Computed values

* NbSe2Br2 (space group P-1): vdW-DF-cx formation enthalpy -0.78 eV/atom
* Li2Se (space group P4/nmm, No. 129): r²SCAN formation enthalpy -1.35 eV/atom [measured: Li2Se (Fm-3m): formation enthalpy -420 kJ/mol (298 K, thermochemical tables)]
* ordered Rb0.8K1.2TlCl3 (space group C2/m, No. 12): r²SCAN formation enthalpy -1.85 eV/atom
* LiSc3C4 (space group Immm): r²SCAN formation enthalpy -0.47 eV/atom
* Sr2IrNbO6 (space group I4/m): r2SCAN+rVV10 formation enthalpy -2.67 eV/atom
* Pd9Hg2Pb (space group I4mm, No. 107): r²SCAN formation enthalpy -0.20 eV/atom
* Zn2SeIBr (space group C222, No. 21): HSE06+D3 formation enthalpy -0.83 eV/atom
* NaAlSi3 (space group I4mm, No. 107): PBEsol formation enthalpy 0.10 eV/atom
* RbSbSe2 (space group P-1, No. 2): r2SCAN+rVV10 formation enthalpy -0.80 eV/atom
* LiLaO2 (space group P21/c, No. 14): r²SCAN formation enthalpy -3.04 eV/atom
* BeP8 (space group P-31m, No. 162): r²SCAN formation enthalpy 0.20 eV/atom
* Hf2Se (space group P63/mmc, No. 194): r2SCAN+D4 formation enthalpy -0.94 eV/atom
* SrCu2O2 (space group I41/amd): HSE06 formation enthalpy -1.44 eV/atom
* arsenopyrite-type RuAsS: r²SCAN formation enthalpy -0.60 eV/atom
* BiFeS (space group P21/c): r²SCAN formation enthalpy -0.13 eV/atom
* SrGe2OF4 (space group I4/mmm, No. 139): r²SCAN formation enthalpy -2.58 eV/atom
* Mg2ScTaO6 (space group P-1): r2SCAN+rVV10 formation enthalpy -3.29 eV/atom
* Au2HgTl2Bi (space group Fmm2, No. 42): r²SCAN formation enthalpy 0.00 eV/atom
* Na2WSe4 (space group Pnma): r2SCAN+rVV10 formation enthalpy -0.77 eV/atom
* KInO (space group R3m): r2SCAN+rVV10 formation enthalpy -1.22 eV/atom
* Li2GeTe2 (space group P-3m1, No. 164): r2SCAN+rVV10 formation enthalpy -0.66 eV/atom
* KNb3S6 (space group P6322, No. 182): r²SCAN formation enthalpy -1.40 eV/atom
* Y2NiTe6 (space group Amm2): PBEsol formation enthalpy -0.84 eV/atom
* Li2TiWO6 (space group R3): r²SCAN formation enthalpy -2.68 eV/atom